formula; space group; system; functional; remark; result; expt.
diamond-cubic germanium; No. 227; (0 0 1) surface, H-capped slab of thickness 8.5 Å; r2SCAN+D3(BJ); -; electron affinity 3.34 eV; -
NbBi; I41md; -; PBE; -; volume 23.2 Å³ per atom; -
disilicon dinitride oxide; -; (110) thin film, with a thickness of about 9 Å; PBE; -; ionization potential 6.69 eV; -
hexagonal WSTe; No. 187; -; rev-vdW-DF2; -; "lattice constant a 3.339 Å; lattice constant c 13.30 Å"; -
Li3N; P6/mmm; neutral Li vacancy (6-fold site), 32-atom cell; PBEsol; -; "computed widest gap near the Fermi level 1.012 eV; computed gap between filled and empty levels 0.000 eV"; undoped Li3N (P6/mmm): band gap = 2.2 eV (300 K)
trigonal TaMoN₂; No. 156; neutral H interstitial, supercell of 32 atoms; RPBE; -; density of states within about 0.4 eV of the Fermi level 0.374 states/eV per atom; -
triclinic ordered Sn₀.₂₅Ge₀.₂₅Si₀.₅O₂; No. 1; -; PBE; -; energy of formation -2.02 eV per atom; -
Al2PAs; R3m; (11-20) surface, 7.9 Å film; HSE06@PBE; -; ionization potential 5.96 eV; -
rock-salt CdS; Fm-3m; (001) surface, 8.1 Å film; HSE06; -; ionization potential 5.55 eV; CdS (P63mc): ionisation energy = 7.26 eV (photoemission)
2H-molybdenum diselenide; -; Bi incorporated on the Mo sublattice, substituted fraction x = 1/8; PBE; doubtful: it includes the strain energy of another functional's geometry; substitution energy 5.06 eV; -
ferroelectric lithium tantalate; -; (112̄0) surface, 10.3-Å-thick slab; PBE; -; computed band gap 3.42 eV; bulk LiTaO3 (R3c): band gap = 4.8 eV (powder, UV-vis diffuse reflectance)
TiCoNi2Si2; Pmc21; (010) surface, 20.5 Å film; PET-OMat-S (machine-learned potential); -; surface energy 2.08 J/m²; -
tetragonal ReMoO₆; No. 129; vanadium incorporated on the Re sublattice, substituted fraction x = 1/4; PBE; -; "lattice constant a 5.251 Å; lattice constant c 8.362 Å; mean distance from the doped site to its 6 nearest neighbours 1.975 Å; change in volume per atom 4.898 %"; -
tetragonal ZrSnTe; No. 129; Hf incorporated on the Zr sublattice, substituted fraction x = 1/8; SevenNet-0 (machine-learned potential); -; substitution energy 0.37 eV; -
orthorhombic ordered In₀.₅Ga₀.₅P₀.₇₅Sb₀.₂₅; No. 35; neutral Ga antisite on the Sb site, supercell of 32 atoms; PBEsol; -; "mean outward shift of the defect site's first shell of neighbours -0.151 Å; largest shift of a host atom 0.292 Å"; -
MoWS2Te2; P3m1; neutral Te vacancy (next to 3 Mo), 24-atom cell; PBE; doubtful; "net spin moment of the cell 0.123 μB; largest spin moment on one atom 0.048 μB"; -